Computed values

1. Ba4RhP [C2/m], +0.8% biaxial strain in the (001) plane: r2SCAN volume 48.8 Å³/atom
2. CoVAl intermetallic [I4mm, #107], cell parameters taken from CoFeAl: AM05+SOC density of states within about 0.2 eV of the Fermi level 0.912 states/eV per atom
3. UPd2Si2 [I4/mmm]: PBEsol net magnetic moment 0.00 μB/atom
4. VAu2 [Cmcm], -1.5% biaxial strain in the (001) plane: PBEsol longest distance from V to its first shell of neighbours 2.790 Å, strain normal to the (001) plane 0.842 %
5. indium lead antimonide InPbSb [P63mc, #186]: MACE-MPA-0 (machine-learned potential) volume 32.8 Å³/atom
6. scheelite-type SrWO4, -1.5% uniaxial strain parallel to [110]: PBEsol (remark: doubtful) mean electron effective mass 3.00 m_e
7. Nb3Ru2Mo3 [Immm]: HSE06 volume 15.7 Å³/atom
8. cobalt gallium germanide Co4Ga3Ge [P4/mmm, #123]: PET-OMat-S (machine-learned potential) (remark: without LO-TO splitting) highest zone-center phonon frequency 233 cm-1
9. FePtAs6 [C2/m]: r2SCAN volume 18.5 Å³/atom
10. gallium vanadium oxide GaVO4 [Cmcm, #63]: r2SCAN volume 11.5 Å³/atom
11. VAg2 intermetallic [C2/m, #12]: PBEsol formation energy 0.32 eV/atom
12. PtAl4Si [P4/mmm]: PET-OMat-S (machine-learned potential) bulk modulus 91 GPa
13. Ni2CoCuSn4 [P-3m1]: r2SCAN density of states within about 0.2 eV of the Fermi level 0.565 states/eV per atom
14. γ-InSe [R3m], +2.4% biaxial strain in the (10-10) plane: HSE06+D3 computed band gap 1.23 eV; vs experiment: unstrained InSe (R3m): band gap = 1.26 eV (300 K, Photoluminescence)
15. AgBC4N4 [P-43m, #215], under biaxial strain of +0.8% in the (001) plane: PET-OMat-S (machine-learned potential) energy relative to the unstrained cell 0.011 meV/atom, mean in-plane stress, positive in tension 0.052 GPa
16. TiRuPtAl [I-4m2]: SevenNet-0 (machine-learned potential) (remark: doubtful: it relaxed to a cell whose proportions differ from the given one's by over 8%) volume 14.6 Å³/atom
17. magnesium aluminum phosphide MgAl2P2 [P63/mmc, #194], cell parameters taken from MgIn2P2: AM05 density of states within about 0.2 eV of the Fermi level 0.057 states/eV per atom
18. BaCo3Ni2 intermetallic [P6/mmm, #191]: PET-OMat-S (machine-learned potential) (remark: without LO-TO splitting) highest zone-center phonon frequency 227 cm-1
19. tantalum phosphide TaP [I41md, #109], under biaxial strain of -1.5% in the (100) plane: PBEsol energy relative to the unstrained cell 7.744 meV/atom, mean in-plane stress, positive in tension -5.405 GPa
20. C5H3BrOS [P21/c, #14]: SevenNet-l3i5+D3(BJ) (machine-learned potential) volume 13.8 Å³/atom; vs experiment: volume = 13.64 Å³/atom (100 K, diffraction)
21. TiSn3S7Te [P3m1, #156]: LDA computed band gap 0.00 eV
22. L21 MnCo2Ge, under biaxial strain of +0.8% in the (001) plane: r2SCAN density 8.800 g/cm³, mean distance to the nearest neighbour 2.469 Å, shortest distance from Ge to its first shell of neighbours 2.469 Å, longest distance from Ge to its first shell of neighbours 2.469 Å, strain normal to the (001) plane -0.841 %
23. chromium titanium hydride CrTiH5 [Immm, #71]: RPA@PBEsol (remark: doubtful: it includes the strain energy of another functional's geometry) formation energy 0.22 eV/atom
24. In4Al2N3As3 [P3m1], at 1.5 GPa: PBEsol volume 19.1 Å³/atom